{"compound": "cinnabar-type mercuric selenide", "space_group": "P3221, no. 154", "system": "+1.5% (11-20) biaxial strain", "expt.": "unstrained HgSe (F-43m): highest zone-centre phonon = 133 cm⁻¹ (90 K, Raman scattering)", "method": "DFT-LDA", "remark": "without LO-TO splitting", "highest-frequency Γ mode without LO–TO splitting [1/cm]": 209}
{"compound": "ordered Mg0.5Zn0.5La", "space_group": "Fm-3m, no. 225", "method": "HSE", "calculated band-gap energy [eV]": 0.0}
{"compound": "Zn2SnSiAs4", "space_group": "I-42m", "system": "+1.6% biaxial strain in the (001) plane, other dimensions held", "method": "r²SCAN", "lowest optical-branch frequency at the BZ center (negative for an imaginary mode) [1/cm]": 73.56}
{"compound": "VInSbF6", "space_group": "P3, no. 143", "system": "+2% (0001) biaxial strain, out-of-plane dimension fixed", "method": "HSE", "largest atomic spin magnetic moment [Bohr magnetons]": 2.696}
{"compound": "Cs2TlInCl4", "space_group": "P2/m, no. 10", "method": "HSE", "mean bond length between the Cl site and its 6 nearest neighbours [Å]": 3.384}
{"compound": "BaLiCuSi", "space_group": "R3m, no. 160", "method": "PET-MAD-S 1.6 (machine-learned potential)", "volume per atom [Å3/atom]": 22}
{"compound": "ordered Mg0.8Zn0.2S0.6Se0.4", "space_group": "R3m, no. 160", "method": "r²SCAN+SOC", "electron effective mass m* [mₑ]": 0.22}
{"compound": "lithium tantalate (LiTaO3)", "space_group": "C2/m, no. 12", "expt.": "LiTaO3 (R3c): smallest direct gap = 4.9 eV (298 K)", "method": "r²SCAN+D3(BJ)-ATM", "calculated min. direct gap [eV]": 4.193}
{"compound": "BiAlSb2S6", "space_group": "R3m, no. 160", "method": "HSE06+D3(BJ)", "remark": "without LO-TO splitting", "highest-frequency Γ mode without LO–TO splitting [1/cm]": 378}
{"compound": "RhPI2", "space_group": "P3m1, no. 156", "method": "rVV10", "maximum phonon frequency at Γ (simulation cell) [1/cm]": 412.5}
{"compound": "ordered Mg0.5Cd0.5O", "space_group": "Pmmn, no. 59", "method": "GGA-PBEsol", "calculated min. direct gap [eV]": 1.577}
{"compound": "dibarium nitride (Ba2N)", "space_group": "P4/nmm, no. 129", "method": "GGA-PBEsol", "density of states within about 0.2 eV of the Fermi energy [states/eV per atom]": 0.572, "intraband plasma frequency ω_p (isotropic average) [eV]": 2.283, "in-plane Drude plasma frequency [eV]": 2.732, "free-carrier plasma energy in the c direction [eV]": 0.842, "product of resistivity and electron mean free path, averaged over directions [10⁻¹⁶ Ω m²]": 39.64, "resistivity–mean free path product in the basal plane [10⁻¹⁶ Ω m²]": 27.74}
{"compound": "chalcopyrite beryllium silicon nitride", "space_group": "I-42d, no. 122", "method": "PBEsol on HSE06 bands + spin-orbit coupling", "remark": "doubtful", "directionally averaged electron mobility at 300 K [cm²/(V s)]": 1337, "c-axis electron mobility at 300 K [cm²/(V s)]": 779.6, "average electron mobility μ_e parallel to the strain plane at 300 K [cm²/(V s)]": 1198}
{"compound": "Nb2PtPd3", "space_group": "Pmm2, no. 25", "method": "SCAN+rVV10", "density of states within about 0.2 eV of the Fermi energy [states/eV per atom]": 0.582}
{"compound": "MgZr2Ge", "space_group": "P4/mmm, no. 123", "method": "MS2", "formation energy per atom [eV per atom]": -0.3}
{"compound": "NaAg2AlCl6", "space_group": "R3, no. 146", "method": "evGW0@r²SCAN", "calculated min. direct gap [eV]": 5.400}
{"compound": "LiBr2", "space_group": "P-1, no. 2", "method": "GGA-PBEsol", "remark": "without LO-TO splitting", "highest-frequency Γ mode without LO–TO splitting [1/cm]": 289}
{"compound": "Ta2WNbC2", "space_group": "Pm, no. 6", "method": "r²SCAN", "density of states within about 0.2 eV of the Fermi energy [states/eV per atom]": 0.359, "intraband plasma frequency ω_p (isotropic average) [eV]": 4.804, "product of resistivity and electron mean free path, averaged over directions [10⁻¹⁶ Ω m²]": 12.94}
{"compound": "Mg2La4TlGaN2", "space_group": "I4/mmm, no. 139", "method": "HISS", "density of states within about 0.4 eV of the Fermi energy [states/eV per atom]": 0.222, "Hill shear modulus [GPa]": 51.92, "VRH Young's modulus [GPa]": 127.3, "maximum phonon frequency at Γ (simulation cell) [1/cm]": 396.2, "ν (Hill average)": 0.226, "polycrystalline longitudinal sound velocity [km s⁻¹]": 4.763}
{"compound": "BaRuAs", "space_group": "P4/nmm, no. 129", "system": "lattice fixed to that of BaRuP", "method": "mBEEF", "density of states within about 0.2 eV of the Fermi energy [states/eV per atom]": 0.637}
{"compound": "Zr6PtSb2", "space_group": "P-62m, no. 189", "method": "SevenNet-l3i5 (machine-learned potential)", "remark": "without LO-TO splitting", "highest-frequency Γ mode without LO–TO splitting [1/cm]": 207}
{"compound": "Sr2LaNi", "space_group": "P4mm, no. 99", "method": "GGA-PBEsol", "bulk modulus K [GPa]": 26}
{"compound": "LiBa2CuP2", "space_group": "P-6m2", "method": "HSE", "electron effective mass m* [mₑ]": 0.52}
{"compound": "YAgSe2", "space_group": "P3m1, no. 156", "method": "r²SCAN", "static dielectric constant": 14}
{"compound": "Mg2SeTe", "space_group": "I-42d", "system": "+2.4% biaxial strain in the (001) plane, other dimensions held", "method": "GGA-PBEsol", "lowest optical-branch frequency at the BZ center (negative for an imaginary mode) [1/cm]": 64.96, "average ε_∞": 5.282, "direction-averaged n(0)": 2.298, "Δn (n_e − n_o)": -0.001}
{"compound": "RbBeCl3", "space_group": "Cmc21, no. 36", "method": "r²SCAN", "static dielectric constant": 5}
{"compound": "CoAuAg2", "space_group": "R3m, no. 160", "method": "HSEsol", "volume per atom [Å3/atom]": 16}
{"compound": "ScIrGa2", "space_group": "Cmcm, no. 63", "method": "GGA-PBEsol", "bulk modulus K [GPa]": 132}
{"compound": "Pd", "space_group": "Fm-3m", "system": "+3.6% uniaxial strain along [110], other dimensions held", "method": "r²SCAN", "electron-phonon coupling strength λ": 0.434, "electron MFP at 300 K [nm]": 6.844}
{"compound": "Ba3SSe2", "space_group": "P-3m1, no. 164", "method": "HSE", "calculated band-gap energy [eV]": 2.9}
{"compound": "Ta3Nb2W", "space_group": "Cmmm, no. 65", "method": "r²SCAN", "lowest optical-branch frequency at the BZ center (negative for an imaginary mode) [1/cm]": 103.1}
{"compound": "CsCaCO3F", "space_group": "P-6m2, no. 187", "system": "lattice fixed to that of CsSrCO3F", "method": "SCAN+rVV10", "calculated min. direct gap [eV]": 4.594}